Simulation summary

Q: What does PET-OMat-S (machine-learned potential) give for Ta3ZrTi2N6 in P4/mmm?
A: The polycrystalline shear modulus in the Voigt-Reuss-Hill approximation is 122.7 GPa, the Young's modulus (Voigt–Reuss–Hill average) is 321.7 GPa, the single-crystal elastic constant C11 is 444.3 GPa, the single-crystal elastic constant C12 is 287.4 GPa, the single-crystal elastic constant C13 is 144.7 GPa and the single-crystal elastic constant C33 is 520.8 GPa.

Q: What does rVV10 give for Br2ICl in C2/m (biaxially strained by -3% in the (001) plane) (remark: doubtful: it relaxed to a cell whose proportions differ from the given one's by over 8%; without LO-TO splitting)?
A: The maximum zone-center phonon frequency (no LO-TO splitting) is 238 cm⁻¹.

Task: estimate the PET-OMat-S (machine-learned potential) result for Y3LiNiCuAl3 in P-6.
Answer: single-crystal elastic constant C44 44.48 GPa, Voigt-Reuss-Hill Poisson ratio ν_VRH 0.312, longitudinal sound speed in the polycrystalline material 4.824 km s⁻¹, transverse elastic wave velocity in the polycrystal 2.521 km s⁻¹ and Debye characteristic temperature from elastic data 311.9 K

Task: estimate the MACE-MPA-0 (machine-learned potential) result for Mg2Sc2Ni in Fmmm.
Answer: cell volume per atom 20 Å³ per atom

Task: estimate the r2SCAN meta-GGA result for TaHfN in Pmn21.
Answer: crystal density 14.61 g/cm3, mean nearest-neighbour (NN) spacing 2.181 Å, cell length a 3.072 Å, cell parameter along the b axis 5.569 Å, c 4.963 Å and ⟨dNN⟩ (Ta site, 3-fold coordination) 2.182 Å

Task: estimate the HSE06 hybrid DFT result for CaLa2Ga3 in P4/mmm (+2.4% uniaxial strain along [001]).
Answer: cell volume per atom 26 Å³ per atom

Q: What does PBEsol+D3 give for Cd4SeTe3 in Pm?
A: The heat of formation is -0.3 eV/atom.

Task: estimate the MACE-MPA-0 (machine-learned potential) result for AlSb in P63/mmc.
Answer: cell volume per atom 24 Å³ per atom
Measurements on AlSb (F-43m) find a volume of 28.86 Å³/atom (diffraction).